Formula; Symmetry; experiment; Method; Cell volume per atom [A^3/atom]
double perovskite Ba2FeReO6; -; -; r2SCAN; 13
PdAu4In2; I4/mmm; -; r2SCAN; 18
RuSn2; I4/mcm; volume 19.37 Å³/atom (diffraction); PBEsol; 19
CrGeS3; R-3; -; r2SCAN+rVV10; 19